Relaxed structures from a DFT study of interstitial N in PbZrO3 (Pbam)

They can include metastable forms and reference structures, such as a clean host or a free molecule. Learned potentials proposed many of the starting structures, and made any amorphous part.

A periodic cell (NO96Pb32Zr32, charge -1), relaxed in r2SCAN:
161
Lattice="0 11.8259 -8.2202 0 -11.8259 -8.2202 -11.8314 0 -8.2202" pbc="T T T"
O -8.87 0.007 -22.437
O -11.824 -0.002 -22.227
O -10.5 -1.836 -20.544
Pb -10.663 1.466 -20.536
O -10.193 4.076 -20.548
O -5.952 -0.002 -19.022
O -11.823 -0.007 -18.88
O -11.795 -5.898 -18.617
O -8.87 0.009 -18.644
O -11.805 5.929 -18.62
Zr -10.398 -7.382 -18.493
Zr -10.29 -1.467 -18.493
Zr -4.425 -1.437 -18.507
Zr -7.428 1.472 -18.496
Zr -10.405 4.45 -18.494
O -9.084 -3.124 -18.288
O -5.701 2.803 -18.333
O -8.669 3.1 -18.258
O -11.634 -9.011 -18.248
O -6.099 -2.824 -18.184
O -11.632 2.816 -18.247
Pb -10.617 -10.284 -16.439
Pb -7.656 -7.428 -16.439
O -10.044 -7.037 -16.438
O -7.711 -4.78 -16.438
Pb -10.106 -4.4 -16.437
O -3.915 -1.778 -16.438
Pb -7.213 -1.531 -16.438
O -10.649 -1.121 -16.438
N -4.995 -0.764 -16.438
O -1.188 1.138 -16.438
O -7.061 1.173 -16.438
Pb -10.602 1.526 -16.439
Pb -4.594 1.626 -16.438
Pb -7.644 4.384 -16.439
O -10.026 4.777 -16.438
O -7.712 7.041 -16.438
Pb -10.079 7.429 -16.437
O -8.687 -8.728 -14.655
O -6.097 -2.825 -14.692
O -11.63 -9.013 -14.629
O -9.083 -3.123 -14.587
O -0.195 -2.792 -14.586
O -11.629 2.814 -14.629
O -8.665 3.103 -14.617
O -2.749 3.096 -14.605
O -9.062 8.724 -14.616
O -5.699 2.801 -14.543
Zr -7.453 -10.343 -14.388
Zr -10.398 -7.382 -14.383
Zr -4.48 -7.365 -14.385
Zr -7.338 -4.441 -14.382
Zr -10.29 -1.466 -14.383
Zr -4.425 -1.438 -14.369
Zr -7.428 1.472 -14.38
Zr -1.533 1.47 -14.369
Zr -10.405 4.451 -14.383
Zr -4.479 4.462 -14.365
Zr -7.33 7.377 -14.379
Zr -10.283 10.356 -14.378
O -11.796 -5.899 -14.259
O -3.209 -3.206 -14.34
O -11.807 5.927 -14.256
O -5.93 5.892 -14.272
O -5.884 -5.884 -14.246
O -8.871 0.01 -14.232
O -2.964 0.002 -14.202
O -2.893 -5.973 -14.027
O -8.851 -5.93 -14.004
O -11.824 -0.008 -13.996
O -8.868 5.912 -14
O -2.914 5.88 -14.042
O -5.954 -0.002 -13.854
Pb -4.11 -4.353 -12.415
Pb -1.151 -1.478 -12.362
Pb -7.707 4.44 -12.351
O -4.629 9.972 -12.352
Pb -7.1 10.401 -12.39
Pb -4.758 -10.332 -12.346
O -7.275 -9.96 -12.346
O -4.258 -7.733 -12.339
Pb -7.706 -7.384 -12.308
Pb -1.788 -7.343 -12.313
Pb -10.025 -4.44 -12.343
O -7.511 -4.093 -12.329
O -1.547 -4.128 -12.303
O -4.63 -1.853 -12.303
O -10.5 -1.835 -12.332
Pb -7.1 -1.425 -12.266
Pb -10.662 1.466 -12.341
Pb -4.758 1.492 -12.312
O -1.313 1.834 -12.321
O -7.276 1.866 -12.31
O -10.192 4.076 -12.329
O -4.258 4.093 -12.317
Pb -1.788 4.482 -12.346
Pb -10.026 7.387 -12.312
O -7.511 7.733 -12.327
Pb -4.111 7.473 -12.241
O -8.866 -5.916 -10.657
O -11.822 0 -10.65
O -8.85 5.895 -10.651
O -2.913 -5.947 -10.614
O -5.928 0.002 -10.633
O -2.89 5.85 -10.627
O -5.93 -5.933 -10.384
O -8.87 0.006 -10.439
O -2.957 -0.003 -10.427
O -5.88 5.946 -10.409
Zr -1.534 -10.355 -10.287
Zr -4.479 -7.364 -10.291
Zr -7.33 -4.449 -10.277
Zr -1.415 -4.449 -10.271
Zr -10.283 -1.47 -10.278
Zr -4.375 -1.466 -10.269
Zr -7.453 1.483 -10.268
Zr -1.53 1.46 -10.273
Zr -4.481 4.461 -10.272
Zr -7.339 7.384 -10.274
Zr -1.422 7.391 -10.284
O -3.212 8.617 -10.314
O -0.2 9.037 -10.071
O -2.753 -8.733 -10.05
O -9.064 -3.104 -10.042
O -3.139 -3.093 -10.033
O -6.107 -2.82 -10
O -0.177 -2.819 -9.999
O -5.724 2.831 -10.033
O -8.691 3.094 -9.999
O -2.778 3.06 -9.98
Pb -1.75 -7.419 -8.219
O -4.138 -7.069 -8.218
O -1.786 -4.784 -8.218
Pb -4.165 -4.391 -8.218
Pb -7.12 -1.521 -8.217
Pb -1.207 -1.538 -8.218
O -10.601 -1.151 -8.218
O -4.732 -1.135 -8.218
O -1.154 1.124 -8.218
O -7.097 1.154 -8.218
Pb -4.695 1.549 -8.218
Pb -1.769 4.385 -8.22
O -4.139 4.771 -8.218
O -1.797 7.22 -8.218
Pb -4.2 7.514 -8.223
Pb -1.176 10.333 -8.218
O -2.774 3.063 -6.455
O -3.136 -3.091 -6.404
O -6.105 -2.822 -6.435
O -0.175 -2.821 -6.437
O -5.72 2.828 -6.401
Zr -1.414 -4.448 -6.165
Zr -4.374 -1.466 -6.167
Zr -1.53 1.46 -6.164
Zr -1.423 7.392 -6.153
O -2.957 -0.002 -6.01
O -5.928 0.001 -5.803
O -1.549 -4.128 -4.133
Pb -1.152 -1.478 -4.072
O -1.313 1.834 -4.115
O -2.962 -0.001 -2.233

A periodic cell (NO96Pb32Zr32, charge +1, atomic moments summing to 1.5 μB), relaxed in r2SCAN:
161
Lattice="0 11.8259 -8.2202 0 -11.8259 -8.2202 -11.8314 0 -8.2202" pbc="T T T"
O -8.878 0.017 -22.452
O -10.474 -1.829 -20.54
O -10.199 4.054 -20.548
Pb -10.594 1.447 -20.442
O -11.803 0.011 -18.86
O -5.914 0 -18.877
O -11.829 -5.914 -18.627
O -8.857 -0.007 -18.626
Zr -10.396 -7.368 -18.498
Zr -10.282 -1.475 -18.481
Zr -7.433 1.474 -18.499
Zr -10.407 4.45 -18.498
O -6.129 -2.815 -18.289
O -5.731 2.822 -18.257
O -8.675 3.095 -18.27
O -9.056 -3.096 -18.233
O -11.616 2.809 -18.228
Pb -10.527 -10.319 -16.563
Pb -7.209 -1.509 -16.563
Pb -7.628 -7.438 -16.451
O -4.825 -1.174 -16.457
O -10.018 -7.021 -16.441
O -7.723 -4.812 -16.441
Pb -10.109 -4.383 -16.448
O -10.651 -1.155 -16.436
O -7.095 1.127 -16.441
Pb -10.608 1.527 -16.431
Pb -4.715 1.519 -16.447
Pb -7.66 4.379 -16.426
O -10.042 4.773 -16.44
O -7.694 7.053 -16.441
Pb -10.082 7.443 -16.419
N -2.962 0.003 -14.807
O -11.55 -8.982 -14.687
O -6.165 -2.866 -14.705
O -8.635 -8.695 -14.62
O -9.084 -3.12 -14.63
O -3.161 -3.071 -14.618
O -11.631 2.811 -14.628
O -5.703 2.807 -14.611
O -8.666 3.093 -14.62
O -2.725 3.087 -14.6
O -9.062 8.739 -14.622
Zr -7.45 -10.351 -14.383
Zr -4.492 -7.379 -14.38
Zr -10.349 -7.332 -14.377
Zr -7.389 -4.495 -14.374
Zr -4.621 -1.652 -14.39
Zr -10.287 -1.479 -14.38
Zr -7.442 1.445 -14.38
Zr -1.283 1.65 -14.393
Zr -10.41 4.448 -14.387
Zr -4.474 4.443 -14.383
Zr -7.326 7.378 -14.386
Zr -10.296 10.377 -14.378
O -11.822 -5.918 -14.232
O -5.933 -5.931 -14.235
O -8.869 -0.009 -14.235
O -5.914 5.901 -14.245
O -8.875 -5.911 -13.965
O -2.961 -5.91 -14.011
O -11.829 -0.002 -14.012
O -5.892 -0.003 -13.997
O -0.021 -0.007 -13.994
O -8.871 5.915 -14.017
O -2.954 5.919 -14.008
O -2.946 0.014 -13.529
Pb -7.717 4.44 -12.364
Pb -10.023 7.385 -12.36
Pb -4.749 -10.37 -12.349
O -7.239 -9.987 -12.329
O -4.278 -7.747 -12.328
Pb -7.696 -7.413 -12.288
Pb -1.791 -7.393 -12.346
Pb -4.122 -4.492 -12.284
Pb -10.042 -4.413 -12.276
O -7.538 -4.057 -12.329
O -1.628 -4.102 -12.322
O -4.68 -1.916 -12.317
O -10.497 -1.839 -12.327
Pb -1.086 -1.546 -12.251
Pb -10.671 1.485 -12.344
Pb -4.826 1.563 -12.266
O -7.261 1.826 -12.321
O -1.214 1.918 -12.316
O -10.191 4.086 -12.336
O -4.281 4.103 -12.323
Pb -1.784 4.492 -12.31
Pb -4.116 7.392 -12.335
O -7.547 7.739 -12.335
O -4.578 9.995 -12.33
Pb -7.062 10.339 -12.339
Pb -7.141 -1.449 -12.197
O -8.866 -5.916 -10.65
O -11.816 0.006 -10.656
O -8.869 5.91 -10.686
O -2.941 -5.932 -10.633
O -5.924 -0.007 -10.636
O -2.962 5.926 -10.632
O -2.944 -0.008 -10.459
O -5.898 -5.909 -10.431
O -8.867 -0.004 -10.409
O -5.906 5.918 -10.405
O 0 5.917 -10.431
Zr -1.525 -10.356 -10.273
Zr -4.488 -7.392 -10.275
Zr -7.332 -4.453 -10.277
Zr -1.42 -4.454 -10.271
Zr -10.305 -1.473 -10.275
Zr -4.375 -1.468 -10.285
Zr -7.453 1.476 -10.26
Zr -1.528 1.471 -10.287
Zr -4.486 4.454 -10.272
Zr -7.344 7.364 -10.277
Zr -1.42 7.389 -10.273
Zr -4.379 10.358 -10.271
O -9.074 -3.105 -10.052
O -0.202 -2.801 -10.058
O -11.614 2.817 -10.068
O -5.712 2.807 -10.056
O -2.758 -8.731 -10.038
O -3.159 -3.107 -10.043
O -6.135 -2.801 -10.02
O -8.689 3.086 -10.014
O -2.758 3.095 -10.035
O -3.154 8.725 -10.034
O -0.182 9.008 -10.035
Pb -1.745 -7.4 -8.26
Pb -4.162 7.404 -8.252
O -1.084 -10.646 -8.235
O -4.122 -7.067 -8.218
O -1.778 -4.775 -8.218
Pb -4.172 -4.377 -8.209
Pb -7.126 -1.528 -8.209
Pb -1.218 -1.511 -8.206
O -10.641 -1.124 -8.22
O -4.726 -1.145 -8.225
O -1.177 1.142 -8.225
O -7.087 1.154 -8.216
Pb -4.688 1.521 -8.21
Pb -1.733 4.377 -8.209
O -4.129 4.77 -8.218
O -1.782 7.058 -8.217
Pb -1.197 10.302 -8.219
O -3.142 -3.095 -6.41
O -6.096 -2.819 -6.407
O -0.206 -2.802 -6.397
O -5.691 2.793 -6.396
O -2.754 3.102 -6.404
O -0.185 9.006 -6.405
Zr -1.413 -4.445 -6.158
Zr -4.372 -1.468 -6.163
Zr -1.533 1.468 -6.165
Zr -1.431 7.386 -6.159
O -2.957 0.005 -6.019
O 0 5.915 -6.022
O -5.912 -0.003 -5.793
O -1.631 -4.079 -4.106
Pb -1.158 -1.454 -4.117
O -1.326 1.83 -4.112
O -2.95 -0.002 -2.156

A periodic cell (NO96Pb32Zr32, charge +3), relaxed in r2SCAN:
161
Lattice="0 11.8259 -8.2202 0 -11.8259 -8.2202 -11.8314 0 -8.2202" pbc="T T T"
O -11.577 2.582 -22.661
O -11.587 0.448 -22.468
N -10.85 1.512 -22.534
O -10.573 -1.691 -20.583
O -10.197 4.076 -20.55
Pb -10.355 1.565 -19.935
O -5.902 0.008 -18.878
O -11.812 -5.88 -18.657
O -11.8 0.043 -18.746
O -8.905 0.035 -18.624
Zr -10.419 -7.366 -18.49
Zr -10.307 -1.494 -18.491
Zr -7.37 1.445 -18.475
Zr -10.424 4.512 -18.492
O -8.724 3.036 -18.356
O -9.093 -3.121 -18.299
O -11.606 2.796 -18.321
O -6.114 -2.831 -18.237
O -5.763 2.845 -18.218
Pb -7.64 -7.485 -16.47
Pb -7.164 -1.542 -16.464
Pb -10.096 7.363 -16.473
O -10.082 -7.056 -16.428
O -7.729 -4.765 -16.44
Pb -10.078 -4.374 -16.445
O -10.653 -1.223 -16.444
O -4.787 -1.133 -16.439
O -7.091 1.12 -16.428
O -1.267 1.229 -16.384
Pb -10.679 1.476 -16.352
Pb -4.731 1.496 -16.439
Pb -7.669 4.36 -16.422
O -10.062 4.764 -16.44
O -7.719 7.022 -16.437
O -10.651 10.627 -16.414
O -8.648 -8.69 -14.635
O -9.087 -3.115 -14.592
O -3.201 -3.137 -14.622
O -6.163 -2.803 -14.633
O -11.651 2.814 -14.562
O -5.729 2.813 -14.633
O -8.689 3.097 -14.621
O -2.782 3.16 -14.622
O -9.1 8.642 -14.61
O -0.284 -2.669 -14.548
Zr -7.49 -10.375 -14.383
Zr -4.509 -7.388 -14.383
Zr -7.336 -4.452 -14.387
Zr -10.3 -1.479 -14.388
Zr -4.448 -1.536 -14.395
Zr -7.467 1.452 -14.376
Zr -1.827 1.466 -14.39
Zr -10.423 4.456 -14.368
Zr -4.514 4.458 -14.378
Zr -7.339 7.361 -14.382
Zr -10.215 10.247 -14.4
Zr -10.272 -7.261 -14.35
O -5.903 -5.895 -14.253
O -3.023 -0.073 -14.252
O -8.897 0.004 -14.266
O -8.714 11.628 -14.27
O -5.932 5.905 -14.248
O -11.786 5.982 -14.231
O -8.891 -5.878 -14.011
O -2.929 -5.917 -14.005
O -5.939 -0.007 -13.984
O -8.864 5.889 -13.988
O -2.977 5.921 -13.965
Pb -4.737 -10.402 -12.397
Pb -4.141 -4.482 -12.358
Pb -10.73 1.518 -12.416
O -1.422 1.722 -12.385
Pb -7.71 4.44 -12.366
Pb -7.078 10.327 -12.404
O -7.278 -10.003 -12.331
O -4.299 -7.729 -12.332
Pb -1.817 -7.419 -12.347
Pb -10.006 -4.375 -12.29
O -7.548 -4.094 -12.329
O -1.652 -4.026 -12.327
O -4.634 -1.874 -12.328
O -10.529 -1.798 -12.321
Pb -7.08 -1.504 -12.341
Pb -4.794 1.444 -12.332
O -7.257 1.827 -12.326
O -10.192 4.08 -12.329
O -4.309 4.066 -12.33
Pb -1.815 4.445 -12.294
Pb -10.027 7.312 -12.295
Pb -4.141 7.377 -12.335
O -7.544 7.725 -12.33
O -4.575 9.986 -12.329
Pb -7.661 -7.456 -12.225
Pb -1.182 -1.642 -12.203
O -2.939 -5.922 -10.655
O -5.937 -0.022 -10.657
O -8.863 5.881 -10.661
O -2.955 5.906 -10.662
O -8.874 -5.934 -10.628
O -11.763 0.076 -10.469
O -5.922 -5.933 -10.439
O -2.967 -0.039 -10.399
O -5.904 5.911 -10.41
O -0.012 5.938 -10.433
Zr -4.492 -7.389 -10.279
Zr -7.319 -4.459 -10.269
Zr -1.448 -4.468 -10.269
Zr -10.321 -1.535 -10.287
Zr -4.402 -1.499 -10.273
O -8.927 0.031 -10.287
Zr -1.573 1.436 -10.328
Zr -7.405 1.456 -10.289
Zr -4.499 4.431 -10.286
Zr -7.324 7.367 -10.28
Zr -1.458 7.39 -10.28
Zr -4.397 10.34 -10.276
Zr -1.578 -10.37 -10.247
O -2.783 -8.719 -10.057
O -9.086 -3.144 -10.081
O -0.257 -2.757 -10.144
O -11.675 2.846 -10.11
O -2.754 3.103 -10.054
O -3.151 -3.102 -10.02
O -6.114 -2.837 -10.031
O -5.75 2.814 -10.015
O -8.749 3.013 -9.973
O -3.159 8.722 -10.011
O -0.213 9.026 -10.048
Pb -10.419 1.343 -8.775
Pb -1.757 -7.405 -8.291
Pb -1.243 10.304 -8.282
O -4.115 -7.028 -8.221
O -1.777 -4.797 -8.219
Pb -4.185 -4.387 -8.223
Pb -7.151 -1.489 -8.219
Pb -1.237 -1.497 -8.204
O -4.765 -1.153 -8.217
O -7.093 1.12 -8.209
O -1.218 1.185 -8.222
Pb -4.706 1.505 -8.182
Pb -1.771 4.357 -8.22
O -4.122 4.763 -8.222
O -1.764 7.076 -8.215
Pb -4.191 7.403 -8.232
O -3.16 -3.118 -6.417
O -6.163 -2.785 -6.355
O -5.735 2.809 -6.399
O -2.787 3.09 -6.386
O -0.233 -2.811 -6.349
Zr -1.429 -4.478 -6.154
Zr -4.394 -1.496 -6.171
Zr -1.575 1.453 -6.164
Zr -1.431 7.399 -6.174
O -0.053 -6.011 -6.016
O -2.955 -0.04 -6.009
O -0.003 0.004 -5.866
O -5.876 0.032 -5.778
Pb -1.2 -1.517 -4.188
O -1.65 -4.036 -4.11
O -1.345 1.763 -4.1
O -2.949 -0.039 -2.179

A periodic cell (NO96Pb32Zr32, charge +5), relaxed in r2SCAN:
161
Lattice="0 11.8259 -8.2202 0 -11.8259 -8.2202 -11.8314 0 -8.2202" pbc="T T T"
O -8.866 -0.003 -22.422
O -10.544 -1.822 -20.565
O -10.178 4.048 -20.551
Pb -10.488 1.45 -20.325
O -6.006 -0.05 -18.868
O -9.019 0.13 -18.719
Zr -7.477 1.448 -18.573
Zr -10.318 -1.497 -18.493
Zr -10.403 4.457 -18.495
O -11.568 2.734 -18.37
O -9.016 -3.037 -18.272
O -8.601 3.15 -18.323
O -11.764 -8.951 -18.156
O -5.534 2.641 -18.186
O -6.021 -2.847 -18.13
Pb -10.297 -10.136 -16.438
Pb -7.597 -7.483 -16.441
O -10.22 -7.052 -16.441
O -7.67 -4.719 -16.441
Pb -10.026 -4.472 -16.441
Pb -7.2 -1.672 -16.44
O -10.675 -1.102 -16.441
O -4.735 -0.848 -16.441
O -7.184 1.161 -16.44
Pb -5.017 1.332 -16.44
O -1.869 1.35 -16.441
Pb -10.596 1.509 -16.44
N -2.897 2.279 -16.441
Pb -7.654 4.398 -16.44
O -10.058 4.706 -16.44
O -7.658 7.02 -16.441
Pb -10.106 7.459 -16.439
O -2.782 3.006 -15.278
O -8.813 -8.859 -14.817
O -6.018 -2.849 -14.752
O -11.763 -8.953 -14.725
O -5.535 2.641 -14.695
O -9.014 -3.035 -14.611
O -3.119 -3.041 -14.622
O -8.601 3.151 -14.557
O -9.048 8.71 -14.592
O -11.568 2.734 -14.511
Zr -7.306 -4.454 -14.378
Zr -10.318 -1.498 -14.388
Zr -4.372 -1.441 -14.352
Zr -10.403 4.457 -14.385
Zr -4.51 4.528 -14.447
Zr -7.341 7.394 -14.394
Zr -10.26 10.356 -14.395
Zr -10.358 -7.404 -14.332
Zr -4.491 -7.402 -14.345
Zr -7.477 1.447 -14.307
O -5.859 -5.879 -14.196
O -0.077 -0.056 -14.151
O -9.02 0.13 -14.162
O -3.108 0.189 -14.175
Zr -1.387 1.4 -14.226
O -8.854 -5.936 -14.085
O -5.997 5.819 -14.123
O -2.921 5.807 -14.075
O -2.952 -5.93 -14.01
O -6.007 -0.051 -14.012
O -8.896 5.922 -13.993
Pb -10.489 1.45 -12.558
Pb -1.74 -7.259 -12.428
Pb -4.135 -4.381 -12.367
Pb -4.605 1.448 -12.435
O -4.232 3.981 -12.383
Pb -7.653 4.51 -12.424
Pb -7.088 10.359 -12.392
O -7.286 -9.947 -12.343
O -4.232 -7.845 -12.277
Pb -10.009 -4.415 -12.309
O -7.538 -4.095 -12.343
O -1.621 -4.128 -12.339
O -10.543 -1.822 -12.316
O -4.603 -1.838 -12.348
Pb -7.089 -1.466 -12.265
O -7.285 1.88 -12.318
O -1.557 1.915 -12.335
O -10.179 4.048 -12.33
Pb -10.009 7.411 -12.349
Pb -4.135 7.444 -12.292
O -7.538 7.732 -12.318
O -4.603 9.988 -12.312
Pb -4.604 -10.377 -12.226
Pb -7.653 -7.315 -12.237
Pb -1.163 -1.534 -12.233
Pb -1.74 4.567 -12.233
O -8.894 -5.905 -10.668
O -0.043 0.001 -10.714
O -2.95 5.894 -10.651
O -2.919 -6.02 -10.585
O -5.927 -0.027 -10.626
O -8.853 5.89 -10.576
O -3.106 -11.639 -10.486
O -5.994 -6.004 -10.538
O -8.861 -0.008 -10.461
O -5.857 5.949 -10.466
O -2.927 -0.03 -10.422
O -0.027 5.877 -10.442
O -0.015 -5.938 -10.34
Zr -7.342 -4.431 -10.266
Zr -1.433 -4.434 -10.295
Zr -10.259 -1.47 -10.265
Zr -4.376 -1.459 -10.273
Zr -7.406 1.449 -10.289
Zr -1.546 1.472 -10.263
Zr -10.358 4.421 -10.329
Zr -4.491 4.424 -10.316
Zr -7.305 7.372 -10.283
Zr -1.423 7.384 -10.251
Zr -4.372 10.385 -10.309
Zr -4.51 -7.297 -10.213
O -9.051 -3.119 -10.07
O -3.157 -3.128 -10.107
O -6.087 -2.847 -10.069
O -0.216 -2.778 -10.097
O -2.795 3.081 -9.988
O -3.122 8.782 -10.04
O -0.134 8.942 -9.95
O -5.816 2.888 -9.944
O -8.813 2.966 -9.844
O -2.782 -8.82 -9.383
Pb -1.072 -7.111 -8.221
O -4.462 -6.904 -8.22
O -1.739 -4.681 -8.22
Pb -4.179 -4.321 -8.219
Pb -7.111 -1.496 -8.219
Pb -1.242 -1.502 -8.219
O -10.565 -1.2 -8.221
O -4.701 -1.211 -8.221
O -7.114 1.07 -8.22
O -1.148 1.145 -8.22
Pb -4.702 1.578 -8.22
Pb -1.805 4.418 -8.221
O -4.162 4.791 -8.22
O -1.794 7.049 -8.22
Pb -4.232 7.392 -8.22
Pb -1.125 10.199 -8.22
O -5.815 2.886 -6.495
O -2.795 3.082 -6.453
O -0.131 8.939 -6.493
O -6.083 -2.85 -6.374
O -3.155 -3.126 -6.335
O -0.214 -2.78 -6.344
Zr -4.375 -1.46 -6.168
Zr -7.406 1.448 -6.151
Zr -1.546 1.472 -6.178
Zr -1.423 7.384 -6.189
O -0.017 -5.94 -6.1
Zr -1.433 -4.434 -6.145
O -2.93 -0.028 -6.02
O -0.028 5.876 -5.998
O -5.93 -0.031 -5.816
O -0.044 0 -5.727
Pb -1.161 -1.535 -4.205
O -1.621 -4.129 -4.101
O -1.558 1.915 -4.106
O -0.074 -0.054 -2.292
Zr -1.386 1.401 -2.215

A periodic cell (NO96Pb32Zr32, charge -2, atomic moments summing to 0.8 μB), relaxed in r2SCAN:
161
Lattice="0 11.8259 -8.2202 0 -11.8259 -8.2202 -11.8314 0 -8.2202" pbc="T T T"
O -8.884 0.021 -22.473
O -11.816 -0.014 -22.153
Pb -10.682 1.434 -20.559
O -10.274 4.113 -20.566
O -10.456 -1.85 -20.539
O -11.821 0.007 -18.88
O -5.946 -0.018 -18.847
O -8.886 0.02 -18.704
O -11.793 5.948 -18.597
Zr -10.39 -7.374 -18.494
Zr -10.292 -1.472 -18.5
Zr -7.466 1.474 -18.49
Zr -10.408 4.443 -18.508
O -5.656 2.755 -18.379
O -8.632 3.169 -18.377
O -9.003 -3.038 -18.183
O -6.083 -2.837 -18.224
O -11.633 2.828 -18.243
O -11.634 -9.009 -18.132
Pb -10.431 -10.302 -16.441
Pb -7.618 -7.394 -16.447
O -10.017 -7.021 -16.444
O -7.697 -4.809 -16.446
Pb -10.068 -4.374 -16.446
Pb -7.113 -1.574 -16.438
O -4.677 -1.157 -16.444
O -10.643 -1.104 -16.445
O -0.708 0.663 -16.443
O -7.33 1.288 -16.443
Pb -10.643 1.495 -16.443
Pb -4.661 1.463 -16.445
N -2.356 1.979 -16.444
Pb -7.638 4.413 -16.448
O -9.998 4.742 -16.443
O -7.709 7.014 -16.443
Pb -10.081 7.462 -16.445
O -10.56 10.523 -16.445
O -11.629 -9.012 -14.754
O -8.989 -3.025 -14.718
O -6.068 -2.85 -14.674
O -8.666 -8.706 -14.604
O -3.111 -3.052 -14.628
O -11.62 2.817 -14.642
O -9.037 8.722 -14.606
O -0.182 -2.818 -14.55
Zr -1.508 1.459 -14.528
O -5.647 2.748 -14.509
O -8.618 3.182 -14.507
Zr -7.43 -10.345 -14.385
Zr -10.39 -7.371 -14.397
Zr -4.498 -7.364 -14.393
Zr -7.35 -4.443 -14.381
Zr -10.29 -1.473 -14.386
Zr -4.362 -1.47 -14.379
Zr -7.468 1.471 -14.397
Zr -10.407 4.445 -14.38
Zr -4.467 4.456 -14.381
Zr -7.325 7.385 -14.386
Zr -10.282 10.351 -14.377
O -5.984 -5.955 -14.306
O -11.803 5.936 -14.292
O -8.9 0.035 -14.188
O -2.958 0.018 -14.198
O -2.67 3.264 -14.231
O -6.007 5.824 -14.244
O -3.034 -5.827 -14.089
O -3.073 6.045 -14.086
O -8.939 -5.847 -14.026
O -11.828 -0.002 -14.014
O -5.954 -0.024 -14.039
O -8.901 5.942 -13.987
O -4.402 -7.662 -12.371
O -10.454 -1.85 -12.35
Pb -1.156 -1.453 -12.371
Pb -4.749 1.547 -12.438
Pb -1.736 4.288 -12.394
Pb -7.677 4.424 -12.411
Pb -10.035 7.352 -12.372
O -7.214 -9.978 -12.348
Pb -1.74 -7.54 -12.278
Pb -7.689 -7.406 -12.275
Pb -10.041 -4.473 -12.27
Pb -4.105 -4.483 -12.345
O -7.53 -4.078 -12.336
O -1.669 -4.085 -12.323
O -4.596 -1.837 -12.334
Pb -7.072 -1.422 -12.325
Pb -10.683 1.441 -12.342
O -7.212 1.849 -12.32
O -1.265 1.868 -12.336
O -10.286 4.107 -12.321
O -4.395 4.165 -12.296
Pb -4.112 7.335 -12.309
O -7.537 7.753 -12.331
O -4.598 9.988 -12.332
Pb -7.073 10.403 -12.311
Pb -4.752 -10.264 -12.237
O -8.891 -5.891 -10.673
O -11.806 -0.01 -10.734
O -5.942 -0.021 -10.655
O -3.059 -5.794 -10.59
O -8.926 5.965 -10.644
O -3.024 5.99 -10.579
O -2.68 -8.576 -10.444
O -5.997 -5.992 -10.414
O -0.051 -5.965 -10.429
O -8.862 0.003 -10.419
O -2.956 0.019 -10.436
O -5.969 5.883 -10.372
Zr -4.466 -7.369 -10.285
Zr -1.416 -4.461 -10.276
Zr -7.323 -4.443 -10.282
Zr -10.28 -1.47 -10.289
Zr -4.375 -1.441 -10.291
Zr -7.426 1.485 -10.284
Zr -1.529 1.462 -10.294
Zr -4.493 4.458 -10.275
Zr -7.345 7.38 -10.283
Zr -1.427 7.363 -10.298
Zr -4.358 10.359 -10.287
Zr -1.507 -10.364 -10.139
O -9.051 -3.118 -10.069
O -8.676 3.109 -10.06
O -2.753 3.114 -10.069
O -0.188 9.015 -10.123
O -3.105 -3.014 -9.98
O -6.073 -2.846 -10.013
O -0.155 -2.837 -10.038
O -5.725 2.82 -9.99
O -3.12 8.765 -10.038
Pb -1.679 -7.605 -8.218
O -4.145 -7.297 -8.223
O -1.728 -4.653 -8.222
Pb -4.095 -4.33 -8.213
Pb -1.23 -1.6 -8.218
Pb -7.103 -1.499 -8.217
O -4.743 -1.107 -8.224
O -7.084 1.116 -8.223
O -1.188 1.172 -8.223
Pb -4.686 1.538 -8.223
Pb -1.743 4.374 -8.226
O -4.107 4.757 -8.223
O -1.737 7.095 -8.223
Pb -4.136 7.43 -8.219
Pb -1.212 10.181 -8.222
O -3.093 -3.002 -6.472
O -6.053 -2.867 -6.446
O -0.144 -2.846 -6.413
O -5.712 2.807 -6.448
O -2.743 3.122 -6.371
Zr -1.415 -4.461 -6.165
Zr -1.53 1.462 -6.153
Zr -4.378 -1.441 -6.149
Zr -1.424 7.361 -6.149
O -0.067 -5.98 -6.012
O -2.966 0.028 -6.014
O -5.955 -0.033 -5.8
O -1.668 -4.088 -4.123
Pb -1.154 -1.451 -4.066
O -1.259 1.863 -4.112
O -2.944 0.007 -2.25
